Computed values

compound & space group & case & functional & result & lab value \\
\hline
Li2MnCl5 & I4/m, No. 87 & - & r²SCAN+U+rVV10 & ΔEf -1.54 eV/atom & - \\
RbBeB3O6 & R3, No. 146 & - & HSE06 & calculated bandgap 7.35 eV & - \\
Sm5ZnBi3 & P6_3/mcm, No. 193 & - & the Hubbard-I limit (on PBEsol, with multiplets scaled to measurement) & unoccupied 4f level position (EF = 0) 0.55 eV; Hubbard-I lanthanide valency 3 & - \\
Cs2NiVCl6 & I4/mmm, No. 139 & - & PBE & crystallographic density Dx 3.80 g/cm³; cohesive energy per atom 3.36 eV/atom; electronic DOS g(EF) 0.87 per eV per atom & - \\
Fr2PdBr4 & I4/mmm, No. 139 & - & r²SCAN+rVV10, harmonic & r2SCAN wavenumber of the lowest Γ-point optical phonon (negative when imaginary) 14 cm⁻¹; r2SCAN wavenumber of the highest optical mode at Γ excluding the non-analytical term 242 cm⁻¹; min. cell-doubling phonon freq. (r2SCAN, imaginary as negative) 15 cm⁻¹; frequency of the most unstable phonon mode from r2SCAN (negative, or 0 if all modes are stable) 0 cm⁻¹; upper limit of the r2SCAN phonon spectrum 247 cm⁻¹; r²SCAN mean phonon frequency 92 cm⁻¹ & - \\
Li3Lu3Te2O12 & P1 & - & HSE06 & ΔEf -2.33 eV/atom & - \\
rock-salt CsH & - & - & DD-RSH-CAM with spin-orbit coupling & calculated bandgap 4.85 eV & band gap = 4.4 eV (at zero pressure) \\
CrF3·H2O & Cmcm & - & PBE & crystallographic density Dx 2.70 g/cm³; E_compound − E_competing phases 41 meV atom⁻¹; cohesive energy per atom 4.10 eV/atom & - \\
ThCo2B2 & I4/mmm, No. 139 & - & PBE & calculated bandgap 0.00 eV & - \\
Ag2GeBr6 & R-3, No. 148 & - & r²SCAN+rVV10 & magnetic moment per atom 0.00 μ_B/atom & - \\
Hf3In & Pm-3n, No. 223 & - & r²SCAN & magnetic moment per atom 0.00 μ_B/atom & - \\
FeGa3O6 & Cm, No. 8 & - & HSE06 & calculated bandgap 3.73 eV & Ga1.5Fe0.5O3 (alloy, C2/m): band gap = 2.78 eV (film, doped, optical transmission) \\
RaHfO3 & Pm-3m, No. 221 & start: r²SCAN & G₀W₀@r²SCAN & smallest direct quasiparticle gap from G0W0 on top of r2SCAN 5.79 eV; offset of the smallest direct gap above the band gap in G0W0 starting from r2SCAN 0.10 eV & - \\
Rb8Rh2O9 & P-1, No. 2 & - & r²SCAN & crystallographic density Dx 3.99 g/cm³; E_compound − E_competing phases 25 meV atom⁻¹; cohesive energy per atom 3.45 eV/atom & - \\
Cs2MgPb4 & Cmc2_1, No. 36 & - & PBE & cell volume per atom 49.0 Å3/atom & - \\
As2SeS2 & Cmc2_1, No. 36 & - & vdW-DF3-opt2 & cell volume per atom 25.1 Å3/atom & - \\